Calculated properties

formula; symmetry; system; functional; remark; result; experimental value
CsW2S6; Fd-3m; -; GGA-PBEsol; -; DOS near EF (about ±0.4 eV) 0.478 states/eV per atom; -
Ag5NiSn2; Pmmn; +1.6% biaxial strain in the (100) plane; GGA-PBEsol; -; "DOS near EF (about ±0.4 eV) 0.393 states/eV per atom; strain energy Es 3.218 meV atom⁻¹; average in-plane stress (tensile positive) 1.935 GPa"; -
L10 PtCo; P4/mmm; -; optB86b-vdW; "not the ground state; doubtful: the run may have ended in a false, metastable or unconverged electronic or spin state"; "DOS near EF (about ±0.4 eV) 1.578 states/eV per atom; maximum site-projected spin moment 1.524 μB"; ordered moment = 1.7 μB (for Co, on a powder)
W3NbS8; P-6m2; under biaxial strain of -1.5% in the (0001) plane; PBE+D3(BJ); doubtful; DOS near EF (about ±0.4 eV) 0.189 states/eV per atom; -
Ga2ScB3P6; P3m1; with the lattice vectors of Ga2AlB3P6; rev-vdW-DF2; -; DOS near EF (about ±0.4 eV) 0.346 states/eV per atom; -
MnFe2PtCo8; Pmm2; -; LDA; -; "DOS near EF (about ±0.4 eV) 1.598 states/eV per atom; electron spin polarization in an energy window around EF 11.07 %; maximum site-projected spin moment 2.375 μB"; -
Nb4Pt3P8; P-4m2; -; GGA-PBEsol; -; DOS near EF (about ±0.4 eV) 0.464 states/eV per atom; -
WTa3O8; Cmmm; under biaxial strain of +3% in the (001) plane, other dimensions fixed; revPBE; -; DOS near EF (about ±0.4 eV) 0.441 states/eV per atom; -
RuIrO4; P-421m; under biaxial strain of +3% in the (110) plane; GGA-PBEsol; -; "DOS near EF (about ±0.4 eV) 0.515 states/eV per atom; strain energy Es 38.47 meV atom⁻¹; average in-plane stress (tensile positive) 18.81 GPa"; -
VFeNiSi; I-4m2; pressurized to 16 GPa; GGA-PBE; -; "DOS near EF (about ±0.4 eV) 0.997 states/eV per atom; maximum site-projected spin moment 0.923 μB"; -
TaWMo2N4; P3m1; uniaxial strain ∥ [0001]: +1%; r²SCAN; -; DOS near EF (about ±0.4 eV) 0.400 states/eV per atom; -
Ni2MnIn; P42/mmc; -; GGA-PBEsol; -; "DOS near EF (about ±0.4 eV) 0.695 states/eV per atom; electron spin polarization in an energy window around EF -27.03 %; maximum site-projected spin moment 3.598 μB"; Ni2MnIn (Fm-3m): ordered moment = 3.7 μB (for Mn, 15 K, XMCD)
NiCu9Al2; P-3m1; pressurized to 2.5 GPa; LDA; -; DOS near EF (about ±0.4 eV) 0.367 states/eV per atom; -
Nb2Re2Se7Te; Pm; -; optB88-vdW; -; DOS near EF (about ±0.4 eV) 0.534 states/eV per atom; -
HfCo6Ge4Si2; P-6m2; under biaxial strain of +2% in the (11-20) plane; GGA-PBEsol; -; "DOS near EF (about ±0.4 eV) 0.726 states/eV per atom; strain energy Es 13.13 meV atom⁻¹; average in-plane stress (tensile positive) 8.286 GPa"; -
V2Sn3S8Se2; P3m1; under biaxial strain of +3% in the (0001) plane; PBE+D3(BJ); -; "DOS near EF (about ±0.4 eV) 0.457 states/eV per atom; electron spin polarization in an energy window around EF 75.85 %; maximum site-projected spin moment 1.361 μB; strain energy Es 13.62 meV atom⁻¹; average in-plane stress (tensile positive) 3.381 GPa"; -
TiNb4VN6; Pmm2; -; GGA-PBE; -; DOS near EF (about ±0.4 eV) 0.526 states/eV per atom; -
Al6N5P; P3m1; -; RPBE; -; DOS near EF (about ±0.4 eV) 0.072 states/eV per atom; -
WReO6; Pmma; on the lattice of WMoO6; r²SCAN; -; DOS near EF (about ±0.4 eV) 0.133 states/eV per atom; -
Sn3Si3C4Ge2; P3m1; -; rev-vdW-DF2; -; DOS near EF (about ±0.4 eV) 0.149 states/eV per atom; -
W3ZrSe8; Pmm2; -; PBE+D3(BJ); -; DOS near EF (about ±0.4 eV) 0.318 states/eV per atom; -
ordered W0.5Mo0.5N; P3m1; 6% unlike-species pairs, P3m1 ordering; optB88-vdW; -; DOS near EF (about ±0.4 eV) 0.398 states/eV per atom; -
TaMo3S8; Imm2; -; LDA; -; DOS near EF (about ±0.4 eV) 0.274 states/eV per atom; -
Mg6As2BiSb; Aem2; -; GGA-PBEsol; -; DOS near EF (about ±0.4 eV) 0.040 states/eV per atom; -